## Ge2Si3 (space group C2/m), (001) surface, 5.3 Å film, hydrogen-capped
AM05 results
valence band maximum below the vacuum level: 5.1 eV

## InP, (110)-oriented film, ~8 Å thick
HSE06@PBE results
valence band maximum below the vacuum level: 5.6 eV

## β-RuP4 (space group P-1), (010) surface, 13.2 Å film
rev-vdW-DF2 results
valence band maximum below the vacuum level: 5.4 eV

## N2SiZn(11-20) surface (space group P3m1), 7.7 Å slab
r²SCAN+D3(BJ) results
valence band maximum below the vacuum level: 5.3 eV

## GaInN2(11-20) surface (space group R3m), 8.5 Å slab
PW91 results
valence band maximum below the vacuum level: 5.1 eV

## Sn2GeSeTe2 (space group P21/m), (010) surface, 8.7 Å film
DFT (PBE) results
valence band maximum below the vacuum level: 4.6 eV

## Al6AsP2Sb3(010) surface (space group Cm), 18.6 Å slab
PBE0@PBE results
valence band maximum below the vacuum level: 5.4 eV

## MgO2Zn(001) surface (space group I41/amd), 8.6 Å slab
DFT (PBE) results
valence band maximum below the vacuum level: 4.6 eV

## 2H-CSi(10-10) surface, 5.4 Å film with H-terminated surfaces
DFT (PBE) results
valence band maximum below the vacuum level: 5.1 eV

## CGe2Si2Sn(100) surface (space group Imm2), 3.6 Å slab
DFT-LDA results
valence band maximum below the vacuum level: 5.0 eV

## BaCd2P2(10-11) surface (space group P-3m1), 10.3 Å slab
PBE0@PBE results
valence band maximum below the vacuum level: 4.4 eV

## BiSSbTe2 (space group R3m), 2D form, 3 layers thick
HSE06 hybrid DFT results
remark: doubtful
valence band maximum below the vacuum level: 4.2 eV

## wurtzite ZnO (space group P63mc), (10-10) surface, 14.2 Å film
DFT (PBE) results
valence band maximum below the vacuum level: 5.8 eV
measured: ionisation energy = 7.82 eV ((10-10) face)

## GeSSe, 2D form
r2SCAN meta-GGA results
valence band maximum below the vacuum level: 6.1 eV

## AlB5N6 (space group Cm), 2D form, layer number N = 1
HSE06@PBE results
remark: doubtful
valence band maximum below the vacuum level: 6.4 eV

## Cd2MgSeTe2(010) surface (space group Cm), 6.7 Å slab
LAK results
valence band maximum below the vacuum level: 5.8 eV